First-principles data

## InAlGa2S6 (space group Cm, #8), -0.75% uniaxial strain along [010]
PET-OMat-S (machine-learned potential) results
strain energy: 0.402 meV per atom
axial stress under uniaxial loading (tensile positive): -0.821 GPa

## 27R-SiC (space group R3m), +3.6% uniaxial strain along [1-100]
DFT (PBE) results
calculated band gap: 1.7 eV
experiment: unstrained SiC (4H polytype, P63mc): band gap = 3.26 eV

## BiSb3Te6 (space group R-3m, #166)
PBE+D3(BJ) results
average volume per atom: 32 Å³/atom

## antifluorite dilithium telluride (space group Fm-3m, #225), at 2 GPa
GW (G₀W₀@PBE) results
calculated minimum direct band gap: 4.838 eV